Calculated properties

NiTi2B2 (Cmmm, orthorhombic) by r²SCAN (remark: the magnetic order is undecided) -> largest atomic moment 0.23 μB, magnetisation 0.00 T, size of the spin polarisation at Fermi level 0.00 %, lead of parallel spins over the best other order -3 meV per magnetic atom
HgZn3Se4 (P-43m) by r2SCAN+rVV10 -> bulk modulus 64 GPa
V3BiO9 (C222_1, orthorhombic) by DD-r2SCANH with spin-orbit coupling -> excess of the least direct gap over the band gap by DD-r2SCANH 0.07 eV
1T-TaS2 by r2SCAN, from the optical spectrum -> plasma energy of the free electrons 4.79 eV; vs lab value: TaS2 (P63/mmc): plasma energy 2.98 eV (roughly, in the basal plane, from the integrated optical conductivity, on a single crystal)
HfSc4N5 (I4/m, tetragonal) by r²SCAN -> density 6.25 g/cm³, energy above competing phases -1 meV/atom, cohesive energy 6.84 eV/atom, states at Fermi level 0.14 per eV per atom
In3Ni4YO14 (R-3m, rhombohedral) by r2SCAN+U -> bulk modulus 222 GPa
Zr2Sc2O (Fd-3m, cubic), (111) facet by r2SCAN+rVV10 -> surface energy 1.1 J/m2
Sc2BC2 (I4/mmm), spin-orbit: if heavy by anisotropic Eliashberg theory in r2SCAN -> superconducting temperature by anisotropic Eliashberg theory in r2SCAN, with any correction for spin-orbit coupling 0.0 K
zincblende BeTe by HSE06 -> computed band gap 2.7 eV; vs lab value: band gap 2.8 eV (indirect)
ScHgCsTeSe2 (Cmcm, orthorhombic) by HSEsol -> computed least direct gap 1.81 eV, computed band gap with spin-orbit coupling 1.56 eV, density 5.84 g/cm³, energy above competing phases 92 meV/atom
Pt2Se3S (P-3m1), temperature: 300, mass of: Pt, mass: 96.0 by Boltzmann equation in r2SCAN+rVV10, with Pt's mass set to 96 -> share of the lattice thermal conductivity that is tunnelling between modes at 300 K by the Boltzmann equation in r2SCAN, with one element's mass changed 0.39 %, share of the heat-carrying phonons' scattering that is by four-phonon collisions at 300 K by the Boltzmann equation in r2SCAN, with one element's mass changed 4.0 %, free path beyond which half of the heat is carried at 300 K by the Boltzmann equation in r2SCAN, with one element's mass changed 91.6 nm, lattice thermal conductivity along a at 300 K by the Boltzmann equation in r2SCAN, with one element's mass changed 61.10 W/(m K), lattice thermal conductivity along b at 300 K by the Boltzmann equation in r2SCAN, with one element's mass changed 61.10 W/(m K), lattice thermal conductivity along c at 300 K by the Boltzmann equation in r2SCAN, with one element's mass changed 1.14 W/(m K)
tellurite (TeO2) by Meep, on r2SCAN with the gap of HSE06 -> efficiency of a flat lens's zone at 532 nm 44 %
RbGeSbO5 (Pna2_1, orthorhombic) by r²SCAN -> bulk modulus 85 GPa
SiSeS (P2_1/c, monoclinic) by vdW-DF-cx -> formation energy -0.5 eV/atom
NH4Zn4RhZr3F24 (P1) by r2SCAN+rVV10 -> shear modulus 26 GPa, Young's modulus 58 GPa
NiMg3O4 (Pm-3m, cubic), temperature: 300 by Boltzmann equation in PET-OMat, on a structure that the potential relaxed and DFT didn't (remark: without scattering by spins) -> mean lattice thermal conductivity at 300 K by the Boltzmann equation in a learned potential 26.32 W/(m K), lattice thermal conductivity in its best direction at 300 K by the Boltzmann equation in a learned potential 26.32 W/(m K), lattice thermal conductivity in its worst direction at 300 K by the Boltzmann equation in a learned potential 26.32 W/(m K), ratio of the best direction's lattice thermal conductivity to the worst's at 300 K by the Boltzmann equation in a learned potential 1.00, mean lattice thermal conductivity with one isotope of each element at 300 K by the Boltzmann equation in a learned potential 27.53 W/(m K), lattice thermal conductivity along a at 300 K by the Boltzmann equation in a learned potential 26.32 W/(m K)
Zn2Co4MnTi (P4/mmm, tetragonal), (111) facet by PBEsol -> surface energy 2.6 J/m2
PtSe (P4_2/mmc, tetragonal), temperature: 300 by r²SCAN -> lattice thermal conductivity in its best direction at 300 K by the Boltzmann equation in r2SCAN 39.54 W/(m K), mean lattice thermal conductivity with one isotope of each element at 300 K by the Boltzmann equation in r2SCAN 38.84 W/(m K), share of the heat-carrying phonons' scattering that is by four-phonon collisions at 300 K by the Boltzmann equation in r2SCAN 8.9 %, free path beyond which half of the heat is carried at 300 K by the Boltzmann equation in r2SCAN 176.4 nm, lattice thermal conductivity along a at 300 K by the Boltzmann equation in r2SCAN 39.54 W/(m K), lattice thermal conductivity along b at 300 K by the Boltzmann equation in r2SCAN 39.54 W/(m K)
TiScN2 (R-3m, rhombohedral), spin-orbit: if heavy by phonons alone in r2SCAN, at 300 K -> phonon-limited resistivity at 300 K 15.00 μΩ cm, mean free path of electrons at 300 K in r2SCAN, with any correction for spin-orbit coupling 6.9 nm
Hg5Zn7S12 (P21) by r2SCANh -> net magnetic moment 0.0 μB/atom
AlGaP2 (I-42d, tetragonal) by G0W0@r2SCAN, before the exciton -> computed band gap by G0W0, before the exciton 2.52 eV
HgS (C2/c, monoclinic), temperature: 900, bands: hse06, carriers: electrons, doping: 19 by phonons at Γ and the response to a field (r2SCAN+rVV10) -> static permittivity, as AMSET was given it 30.0, polar phonon's effective energy 14 meV
Bi3PbIn3Ni7Zr6Th (R3, rhombohedral), temperature: 300 by Boltzmann equation in PET-MAD, on a structure that the potential relaxed and DFT didn't -> mean lattice thermal conductivity at 300 K by the Boltzmann equation in a learned potential 4.60 W/(m K), lattice thermal conductivity in its best direction at 300 K by the Boltzmann equation in a learned potential 4.76 W/(m K), lattice thermal conductivity in its worst direction at 300 K by the Boltzmann equation in a learned potential 4.52 W/(m K), ratio of the best direction's lattice thermal conductivity to the worst's at 300 K by the Boltzmann equation in a learned potential 1.05, mean lattice thermal conductivity with one isotope of each element at 300 K by the Boltzmann equation in a learned potential 4.62 W/(m K), mean width of the phonons, as a share of their frequency, at 300 K by the Boltzmann equation in a learned potential 0.86 %
Pa7Cu3O19 (P6_3/m, hexagonal) by r2SCAN+U -> volume 15 Å³/atom